Crystal & Space group & System & Theory & Remark & Result & observed \\
\hline
monoclinic hexaindium heptasulfide & P2₁/m & - & HSE06 hybrid DFT & - & V/N 23.5 A^3/atom & volume 22.86 Å³/atom (diffraction) \\
orthorhombic SrIrO₄ & Pnma & - & r2SCAN meta-GGA & - & net magnetization 0.00 μB/atom & - \\
orthorhombic Ca₂Hf₃Ge₄ & Pnma & - & r2SCAN meta-GGA & - & modulus of rigidity 54 GPa; elastic modulus (E) 133 GPa & - \\
RaBaWO5 & Pnma & - & r2SCAN meta-GGA & - & V/N 15.9 A^3/atom & - \\
tetragonal IrHgIn₂ & P4₂/mnm & - & r2SCAN+rVV10 & - & formation energy from the elements -0.23 eV/atom & - \\
Mg16TcSb7N24 & Pm & no spin & r2SCANh & - & V/N 13.3 A^3/atom & - \\
orthorhombic CuHgTeI & Pna2₁ & H in an interstitial position (Hᵢ) & the study of a defect (r2SCAN+rVV10, against HSE06's band edges) & - & formation energy of the defect with the Fermi level at mid-gap, under growth conditions that favour it 1.65 eV & - \\
rhombohedral Pt₉Te₇ & R3m & (0001) facet, slab: large & BEEF-vdW, on RPBE's structures & - & BEEF-vdW adsorption energy of OH 0.63 eV; BEEF-vdW adsorption energy of OOH 3.55 eV; BEEF-vdW adsorption energy difference (OH minus OOH) -2.93 eV & - \\
tetragonal Cs₂Cd₆S₇ & P4̄2₁m & (101) facet & r2SCAN+rVV10 & - & surface formation energy 0.55 J/m² & - \\
monoclinic yttrium disilicate & C2/c & - & r2SCAN+rVV10 & - & Wulff-averaged surface energy 0.96 J/m²; area fraction of the dominant facet family in the Wulff shape 46 %; equilibrium morphology flatness 1.69; elongation ratio of the Wulff shape 1.21; equilibrium morphology sphericity 0.83; nanoparticle formation energy (size 5 nm) -3.377 eV/atom & - \\
NbCoGe & F-43m & - & r2SCAN meta-GGA & - & Debye-averaged speed of sound 4.06 km s⁻¹; max. P-wave velocity VP over all directions 6.47 km s⁻¹; lowest elastic wave velocity along any direction 3.64 km s⁻¹; polycrystalline specific acoustic impedance ρv_L 52.8 MRayl; Cahill–Watson–Pohl κL,min at room temperature 1.06 W/(m·K) & - \\
monoclinic NaNb₈C₆As₄ & Pm & - & r2SCAN meta-GGA & - & V/N 15.2 A^3/atom & - \\
trigonal Sr₃MgGe₅O₁₄ & P321 & - & r2SCAN meta-GGA & - & calculated band gap 3.73 eV & - \\
Tb2Co7B3 & P6/mmm & - & r2SCAN meta-GGA & 4f moments left out & highest magnetic moment on any atom 1.95 Bohr magnetons; Js 0.47 T; abs((N_↑ − N_↓)/(N_↑ + N_↓)) at EF 59 %; FM stabilisation energy against the most favourable competing order 5 meV per magnetic atom & saturation moment per atom 1 μB \\
tetragonal CuInSi₂P₄ & I4̄ & - & DD-r2SCANH with spin-orbit coupling & - & DD-r2SCANH minimum direct gap minus fundamental gap 0.00 eV & - \\
K3Sr16Sm5Sb2S22 & Cm & - & HSE06 hybrid DFT & 4f levels left out & bandgap calculated with spin–orbit coupling (SOC) 1.66 eV & - \\
rhombohedral La₂CoAlO₆ & R3̄ & (101̄4) facet, ISPIN = 1 & r2SCAN meta-GGA & - & ionization potential 5.53 eV & - \\
tetragonal Nd₂CoO₄ & I4/mmm & - & HSE06 hybrid DFT & - & formation energy from the elements -2.85 eV/atom & - \\
Li2Ca2ZnGeAs4 & C2/m & - & r2SCAN meta-GGA & - & net magnetization 0.00 μB/atom & - \\
Mn7O8 & Fm-3m & (100) surface & r2SCAN+U & may be polar & surface formation energy 0.83 J/m² & - \\
monoclinic LaBiO₃ & C2/m & - & r2SCAN+U & - & bulk elastic modulus 63 GPa & - \\
MgInGaTe4 & I-4 & - & r2SCAN+rVV10 & - & modulus of rigidity 16 GPa; elastic modulus (E) 42 GPa & - \\
trigonal copper monotelluride & P3̄m1 & - & r2SCAN meta-GGA & - & modulus of rigidity 9 GPa; elastic modulus (E) 24 GPa & - \\
cubic Ba₂HfTiO₆ & Fm3̄m & - & an optimally tuned hybrid (PBE-based, with a spin-orbit correction) & - & calculated band gap indirectness (E_dir − Eg) from the optimally tuned hybrid 0.00 eV & - \\
In2Zr6P3S6 & R32 & - & r2SCAN meta-GGA & - & net magnetization 0.00 μB/atom & - \\
tetragonal Hf₃TaPd₅ & P4/nmm & - & r2SCAN meta-GGA & - & formation energy from the elements -0.69 eV/atom & - \\
monoclinic GaAlSi₂C₂N₂ & Pm & - & G0W0@r2SCAN (with r2SCAN's spin-orbit coupling added) & - & calculated minimum direct band gap (G0W0+SOC) 4.63 eV; lowest direct bandgap relative to the fundamental bandgap (one-shot GW with spin-orbit interaction) 0.46 eV & - \\
trigonal Ta₈W & P3̄1m & - & r2SCAN+rVV10 & - & calculated band gap 0.00 eV & - \\
rhombohedral Cu₁₈BeO & R3m & (0001) facet, slab: large & RPBE & - & DFT-RPBE adsorption energy E_ads of H -0.07 eV; DFT-RPBE adsorption energy E_ads of Cl -0.65 eV; DFT-RPBE ΔΔE_ads(H − Cl) 0.59 eV & - \\
Cu6SnO8 & Fm-3m & (331) surface & r2SCAN+U & - & surface formation energy 1.07 J/m² & - \\
Cs2B3ON3 & P321 & - & r2SCAN meta-GGA & - & formation energy from the elements -1.28 eV/atom & - \\
trigonal GeSi₄H₂ & P3̄m1 & (101̄8) facet & r2SCAN+D4 & may be polar & surface formation energy 1.00 J/m² & - \\